At the r2SCAN meta-GGA level, the (11-20) surface of SnGe4SeTe4 in R3m (8.4 Å film) shows a surface energy σ of 0.28 J/m2.
At the r2SCAN meta-GGA level, HfMoN2O2 in C2/m, monoclinic shows a lattice parameter along the a axis of 12.95 Å, a lattice constant b of 3.915 Å, a cell parameter along the c axis of 6.835 Å, a mass density of 6.703 g/cc, a ⟨dNN⟩ of 1.910 Å and a lattice angle β of the conventional cell of 107.0 degrees.
At the DFT (PBEsol) level, CdZn5S3Se3 in P3m1, trigonal shows a G_Hill of 27.61 GPa, a Young's modulus (Voigt–Reuss–Hill average) of 72.89 GPa, a second-order elastic constant C11 of 105.2 GPa and a second-order elastic constant C12 of 50.55 GPa.
According to DFT (PBEsol), a (0001) slab of Fe2O3 in R-3c, rhombohedral (4.4 Å slab) (remark: doubtful) has a density of states within about 0.2 eV of the Fermi energy of 0.822 states/eV per atom, a spin polarization near the Fermi level of 26.37 % and a largest local spin magnetic moment μ_spin of 2.404 Bohr magnetons.
At the PBE+D3(BJ) level, a nanosheet of MgPbO2 in P4mm, tetragonal (2 layers thick) shows a cleaving energy of 0.36 J/m2.
At the vdW-DF2 level, a (1 1 0) slab of Mn2CoPd in P4/mmm, tetragonal (8.3 Å slab) shows a density of states within about 0.2 eV of the Fermi energy of 0.865 states/eV per atom, a spin polarization near the Fermi level of 18.23 % and a largest local spin magnetic moment μ_spin of 3.878 Bohr magnetons.
At the rev-vdW-DF2 level, TaWS4 in Cm, monoclinic shows an atomic volume of 18.4 Å³/atom.
At the DFT (PBE) level, a (11-20) slab of TiMoN2 in P-6m2, hexagonal (4.3 Å slab) (remark: doubtful: it includes the strain energy of another functional's geometry) shows a surface energy σ of 2.32 J/m2.
According to DFT (PBE), a neutral native S interstitial in Mg2SSe in P-4m2, tetragonal (periodic cell with 32 atoms) has a max. displacement of host atoms of 1.075 Å.
According to RPBE, a (1 1 0) slab of BaMnAu2 in P4/mmm, tetragonal (9.7 Å slab) has a net magnetic moment μ of 1.14 μ_B/atom.
At the DFT (PBEsol) level, HfTi2SiO8 in Pm, monoclinic shows a G_Hill of 121.5 GPa, a Young's modulus (Voigt–Reuss–Hill average) of 311.2 GPa and a Poisson's ratio from the Hill-averaged bulk and shear moduli of 0.281.
According to r2SCAN meta-GGA, K4ZnAs2 in R-3m has an E_f of -0.59 eV atom⁻¹.
According to PBE+D3(BJ), HfSSe in P3m1, trigonal has an electron effective mass m* of 0.50 m0.
As measured, AlAs (F-43m) has an ionisation energy of 6 eV. According to DFT (PBE), the (110) surface of zinc-blende AlAs in F-43m (6.0 Å film) has an ionization potential of 5.22 eV.
According to r2SCAN+D3(BJ)-ATM+SOC, PtTe2 in P-3m1, trigonal has a density of states within about 0.4 eV of the Fermi energy of 0.390 states/eV per atom.
According to r2SCAN meta-GGA, ZnAl3C3 in R3m (remark: doubtful) has a density of states within about 0.4 eV of the Fermi energy of 0.381 states/eV per atom.
According to DFT (PBE), a (1 0 0) slab of Sr2TiSnO6 in P4/mbm, tetragonal (8.5 Å slab) has a surface energy σ of 0.95 J/m2.
At the PBE+D3(BJ) level, a neutral Si vacancy in beta-Si3N4 (28-atom supercell, Si-rich conditions) (remark: doubtful: it includes the strain energy of another functional's geometry) shows a defect formation enthalpy ΔHf of 11.39 eV.
According to HSE06@PBE, the (11-20) surface of BaSrPI in R3m (9.2 Å film) has a calculated E_gap of 1.97 eV.
At the DFT (PBEsol) level, CuZr2 in I4/mmm shows a density of states within about 0.2 eV of the Fermi energy of 0.593 states/eV per atom and a mean Fermi velocity ⟨vF⟩ of 4.162 10⁵ m/s.
According to r2SCAN+rVV10, WMoSeTe3 in P21/m has an E_f of -0.30 eV atom⁻¹.
At the DFT (PBE) level, a (0 1 0) slab of In5P3As2 in Cm, monoclinic (6.4 Å slab) shows a surface energy σ of 0.56 J/m2.
As measured, NiSi2 (Fm-3m) has a work function of 5.03 eV. According to r2SCAN meta-GGA, a (1 1 1) slab of NiSi2 in Fm-3m, cubic (9.4 Å slab) has a WF of 4.63 eV.
At the DFT-LDA level, Si2CGe in Pmn21, orthorhombic shows a density of states within about 0.2 eV of the Fermi energy of 0.127 states/eV per atom.
At the DFT (PBE) level, a (1 0 0) slab of Ni3IrGe2Si2 in I4mm, tetragonal (4.6 Å slab) shows a WF of 4.85 eV.
At the AM05 level, a substitutional Hf impurity at the Ta site (6-fold site) in Ta2VN3 in P-6, hexagonal (dopant: Hf, 16.7%) shows a density of states within about 0.4 eV of the Fermi energy of 0.176 states/eV per atom.
At the HSE06@PBE level, a nanosheet of Si3H in P-3m1, trigonal (2 layers thick) shows an ionization potential of 4.96 eV.
According to DFT (PBEsol), NaBi4O6I in P6/mmm, hexagonal has an electron effective mass m* of 0.32 m0.
Experiment gives C (Fd-3m) a band gap of 5.48 eV (diamond, 298 K). According to HSE06@PBE, C in Fd-3m has a calculated E_gap of 5.23 eV.
According to DFT (PBE), the (11-20) surface of HgCdSeTe in R3m (6.8 Å film) has a ⟨dNN⟩ of 2.699 Å, a z_max − z_min of the slab's atomic positions of 5.126 Å and a separation of the closest pair of atoms of 2.630 Å.
At the DFT (PBEsol) level, a (0 0 1) slab of FeAsS in P21/c, monoclinic (5.3 Å slab) (remark: doubtful) shows a ⟨dNN⟩ of 2.183 Å, a z_max − z_min of the slab's atomic positions of 3.367 Å and a separation of the closest pair of atoms of 2.129 Å.
Experimentally, GaS (P63/mmc) has a volume of 21.57 Å³/atom (diffraction). According to PBE+D3(BJ), GaS in R3m, rhombohedral has an atomic volume of 21.4 Å³/atom.